Computed values

Pb2NCl in R-3m, #166 by PET-OMAD-S (machine-learned potential) → volume 22.1 Å³ per atom
MgZn2Se3 in P3m1, #156 by DFT-LDA → volume 22.9 Å³ per atom
Sn3Bi2 in Pn-3m, #224 by PET-OMAD-S (machine-learned potential) → volume 37.1 Å³ per atom
LaCuOSe in P4/nmm, #129, -2% biaxial strain parallel to (001) by DFT (PBE) → volume 18.0 Å³ per atom [experiment: unstrained LaCuOSe (P4/nmm): volume = 18.19 Å³/atom (diffraction)]
B20 RuGe in P2_13, #198 by DFT (PBEsol) → volume 14.1 Å³ per atom
BN in Fmm2, #42, +2.4% biaxial strain parallel to (010) by rev-vdW-DF2 → volume 9.4 Å³ per atom [experiment: unstrained BN (F-43m): volume = 5.91 Å³/atom (diffraction)]
TiMoCN in P3m1, #156 by rev-vdW-DF2 → volume 10.3 Å³ per atom
HfZrVN3 in Imm2, -1% biaxial strain in the (001) plane by SevenNet-l3i5 (machine-learned potential) → volume 10.9 Å³ per atom
InGaAl2As2Sb2 in Pm, #6, -1.2% biaxial strain parallel to (001) by DFT (PBE) → volume 27.9 Å³ per atom
InGaO3 in R-3, #148, -0.5% [1-100] uniaxial strain by PET-OMat-S (machine-learned potential) → volume 11.6 Å³ per atom [experiment: unstrained InGaO3 (P63/mmc): volume = 11.42 Å³/atom (diffraction)]
ordered Ga1.5Al0.5O3 in Cm, #8, +3% biaxial strain parallel to (001) by GFN1-xTB (tight binding) → volume 11.6 Å³ per atom
CuSbBr4 in P2/m, #10, 2 GPa by DFT (PBE) → volume 28.0 Å³ per atom
IrCuAl2 in Cmmm, #65 by DFT-LDA → volume 15.4 Å³ per atom
CaSnO3 in P4mm, #99 by DFT-LDA → volume 12.9 Å³ per atom [experiment: CaSnO3 (Pm-3m): volume = 10.97 Å³/atom (diffraction)]
PbZnS2 in P3m1, #156 by DFT (PBE) → volume 27.0 Å³ per atom
InAl5N5As in P3m1, #156 by r2SCAN meta-GGA → volume 12.8 Å³ per atom
CsTlBr3 in Pm-3m, #221 by PET-OMAD-S (machine-learned potential) → volume 37.4 Å³ per atom
Ag4Se3 in R-3m, #166 by DFT (PBEsol) → volume 20.1 Å³ per atom
Ni2TlS2 in I4/mmm, #139 by DFT (PBEsol) → volume 17.3 Å³ per atom [experiment: volume = 18.36 Å³/atom (diffraction)]
NiPdSn8 in C222, #21 by vdW-DF-cx → volume 23.7 Å³ per atom
spinel NiIn2S4 by DFT (PBEsol) → volume 19.9 Å³ per atom
Ta2O5 in Cmmm, +3% biaxial strain in the (001) plane by PET-MAD-S 1.6 (machine-learned potential) → volume 14.6 Å³ per atom [experiment: unstrained Ta2O5 (Pmmm): volume = 12.73 Å³/atom (diffraction)]
PbSiP2 in P3m1, #156 by DFT (PBEsol) → volume 26.1 Å³ per atom
GaAlNAs in P3m1 by PET-OMAD-S (machine-learned potential) → volume 16.1 Å³ per atom